Computed values

We ran GGA-PBE on orthorhombic AlGaN3Sc [Imm2, No. 44] and found that its calculated band gap is 1.6 eV.
When Mo2Se3Te [P3m1] (-1% biaxial strain in the (0001) plane) is calculated with PBE0@PBE, the calculated smallest direct gap is 2.418 eV. When Mo2Se3Te (alloy, P63/mmc) is measured, the optical gap is 1.42 eV (1 layer, photoluminescence peak).
We ran GGA-PBEsol on monoclinic Co3PtRu2Ta2 [C2/m, No. 12] and found that its volume is 13 Å³ per atom.
When fct FePt is calculated with SCAN, the calculated band gap is 0.0 eV.
When rhombohedral CrNiO3 [R3, No. 146] is calculated with GGA-PBE, the volume is 9 Å³ per atom.
We ran GGA-PBE on cubic FHY [F-43m, No. 216] (P = 8 GPa) (remark: without LO-TO splitting) and found that its highest zone-center phonon is 1020 cm⁻¹.
When rhombohedral Li2NbO6Ta [R3, No. 146] (under biaxial strain of +2.4% in the (0001) plane, other dimensions fixed) is calculated with PBE0@PBE, the calculated smallest direct gap is 6.702 eV.
We ran r²SCAN on tetragonal Hf2O8SiSn [I-4m2, No. 119] and found that its lattice constant a is 6.679 Å, its lattice constant c is 6.377 Å, its density is 7.376 g/cm³, its mean distance to the nearest neighbour is 1.834 Å, its shortest distance from Sn to its first shell of neighbours is 1.912 Å and its longest distance from Sn to its first shell of neighbours is 1.912 Å.
We ran GGA-PBE on tetragonal Al2As2GaP [I-4m2, No. 119] (biaxial ε∥ = +2%, (001) plane) and found that its lattice constant a is 4.088 Å, its lattice constant c is 16.61 Å, its density is 3.645 g/cm³, its mean distance to the nearest neighbour is 2.457 Å, its shortest distance from Ga to its first shell of neighbours is 2.495 Å and its longest distance from Ga to its first shell of neighbours is 2.495 Å.
We ran HSE on monoclinic Ag4O4PbSr [C2, No. 5] (under biaxial strain of +3% in the (010) plane, other dimensions fixed) and found that its calculated band gap is 3.0 eV.
When LaBiAl2O6 [R32] is calculated with GGA-PBEsol, the formation energy is -2.8 eV per atom.
When NiPt6Si [P4/mmm] is calculated with GGA-PBEsol (remark: doubtful), the largest spin moment on one atom is 0.480 μB.
When tetragonal Si3Sn [P-4m2, No. 115] is calculated with MACE-MPA-0 (machine-learned potential), the bulk modulus is 74 GPa.
We ran GGA-PBE on monoclinic Ba2Cl2N2Si [C2/m, No. 12] (P = 2 GPa) and found that its volume is 26 Å³ per atom.
We ran GGA-PBEsol on tetragonal CoNi2RuSi8 [P4mm, No. 99] (biaxial ε∥ = -3%, (100) plane) and found that its density of states within about 0.4 eV of the Fermi level is 0.286 states/eV per atom, its energy relative to the unstrained cell is 24.03 meV/atom and its mean in-plane stress, positive in tension is -9.790 GPa.
We ran EAM (force field) on monoclinic Co2FePt [C2/m, No. 12] and found that its shear modulus (Hill average) is 78.70 GPa, its Young's modulus (Hill average) is 213.3 GPa, its Poisson's ratio (Hill average) is 0.355, its longitudinal speed of sound in a polycrystal is 5.139 km/s, its transverse speed of sound in a polycrystal is 2.436 km/s and its elastic Debye temperature is 361.0 K.